Simulation summary

compound; space group; case; experimental value; theory; remark; result
In2GaSb2Bi; Cm; -; -; PET-MAD-S 1.6 (machine-learned potential); -; frequency of the lowest Γ-point optical mode (negative values denote imaginary frequencies) 42.29 1/cm
TaNb4N5; P-6m2; -1.2% biaxial strain in the (11-20) plane; -; DFT (r2SCAN); -; lattice strain Δd/d_0 of the (11-20) planes 0.747 %
CdCl2-type NiCl2; -; -; -; rVV10; -; "arithmetic mean of the Voigt and Reuss shear moduli 16.30 GPa; VRH Young's modulus 41.88 GPa; elastic stiffness coefficient c11 96.00 GPa; elastic stiffness coefficient c12 29.30 GPa; elastic stiffness coefficient c13 12.40 GPa; elastic stiffness coefficient c33 34.51 GPa"
Hf2ZrMoN4; P-6m2; P-6m2 order with 0% unlike pairs; -; PET-OMAD-S (machine-learned potential); -; enthalpy of formation -1.28 eV atom⁻¹
CdSn3S4; P4mm; at 6 GPa; -; rev-vdW-DF2; -; "calculated density 6.059 g/cm^3; average nearest-neighbor distance 2.715 Å; shortest Cd–X distance (X in the first shell) 2.764 Å; distance from cadmium to the furthest atom in its first coordination sphere 2.764 Å; volumetric change -17.47 %"
ScInN2; P-3m1; -; -; PET-OMAD-S (machine-learned potential); -; "elastic stiffness coefficient c44 102.9 GPa; Voigt-Reuss-Hill Poisson ratio ν_VRH 0.240; polycrystalline longitudinal elastic wave velocity v_l 7.229 km s⁻¹; speed of sound (shear waves, polycrystal) 4.229 km s⁻¹; Debye temperature from elastic constants 612.4 K"
Cd6Se5Te; R3; -1% uniaxial strain along [0001]; -; bond-order (force field); -; average volume per atom 28.4 Å^3/atom
BaTe2; I4/mcm; +1% biaxial strain in the (001) plane; -; PET-OMAD-S (machine-learned potential); -; average volume per atom 37.7 Å^3/atom
rutile HfO2; -; -; HfO2 (P21/c): volume = 11.53 Å³/atom (diffraction); DFT (r2SCAN); -; average volume per atom 12.4 Å^3/atom
Zn4Se3S; P-43m; -; -; DFT (PBEsol); without LO-TO splitting; maximum zone-center phonon frequency (no LO-TO splitting) 289 1/cm
Sr2RuSnO6; P4/mmm; -; -; SevenNet-0 (machine-learned potential); -; "arithmetic mean of the Voigt and Reuss shear moduli 67.67 GPa; VRH Young's modulus 175.4 GPa; elastic stiffness coefficient c11 241.8 GPa; elastic stiffness coefficient c12 85.50 GPa; elastic stiffness coefficient c13 96.69 GPa; elastic stiffness coefficient c33 249.4 GPa"
Al8C3Si3; Cm; +2% biaxial strain in the (001) plane; -; RPBE; -; electronic density of states near the Fermi level (within about 0.4 eV) 0.187 states/eV per atom
VOBr; -; isolated sheet; -; DFT (PBEsol); -; work function 4.93 eV
Li2CuBr3; P-3m1; -; -; DFT (PBEsol); without LO-TO splitting; maximum zone-center phonon frequency (no LO-TO splitting) 356 1/cm
Mn2Fe2Ta2O9; P-3c1; -; -; PBE+U; -; magnetization M 0.00 Bohr magnetons per atom
SrCaTi2O6; P4mm; +3.6% biaxial strain in the (001) plane; -; DFT (PBEsol); -; "length of lattice vector a 3.995 Å; c-axis lattice parameter 7.607 Å; calculated density 4.369 g/cm^3; average nearest-neighbor distance 2.096 Å; shortest Sr–X distance (X in the first shell) 2.753 Å; lattice strain Δd/d_0 of the (001) planes -2.953 %"
MoS2; -; isolated sheet; -; rSCAN; -; theoretical E_g (direct) 1.750 eV
KGaSe2; I-42d; +1.6% biaxial strain in the (001) plane; -; DFT (PBEsol); -; "strain energy 2.362 meV atom⁻¹; mean in-plane stress σ_∥ (positive = tensile) 0.878 GPa"
HfTiI8; C2; -; -; DFT (PBE); doubtful: it includes the strain energy of another functional's geometry; enthalpy of formation -1.00 eV atom⁻¹
AuFeO2; C2/m; -; -; DFT (PBEsol); -; "calculated density 10.04 g/cm^3; average nearest-neighbor distance 1.995 Å; length of lattice vector a 5.284 Å; unit-cell edge length b 2.902 Å; c-axis lattice parameter 6.404 Å; interaxial angle β in the conventional cell 106.5 °"
TiCu; P4/mmm; -; -; revPBE; -; theoretical electronic band gap 0.00 eV
Cd4SeTe3; Pmm2; -4.5% biaxial strain in the (100) plane, other dimensions held; -; DFT (r2SCAN); -; CBM effective mass 0.10 mₑ
Li2AgSn; Fm-3m; -; volume = 17.68 Å³/atom (diffraction); PET-MAD-S 1.6 (machine-learned potential); -; average volume per atom 17.0 Å^3/atom
MoW; Pm-3m; on the lattice of NbW; -; DFT (PBEsol); -; electronic density of states near the Fermi level (within about 0.2 eV) 0.571 states/eV per atom